Simulation summary

With r2SCAN, we obtain for Cu2ZrTiO6 (C2/c) a volume of 11.2 Å³ per atom.

Experiment gives LiFePO4 (Pnma) a saturation moment per atom of 0.6286 μB (orthorhombic olivine, single crystal, in a saturating field, 5 K, pulsed-field magnetization). Calculations on LiFePO4 (Pnma) with HSE06 yield a net spin moment of 0.00 μB per atom.

Calculations on AgSnF5·H2O (No. 7) with r2SCAN yield an ε_elec from r2SCAN of 2.36.

Calculations on B12Cs12Pb12Se37 (No. 1) with r2SCAN+rVV10 yield a ΔH_f of -0.72 eV/atom.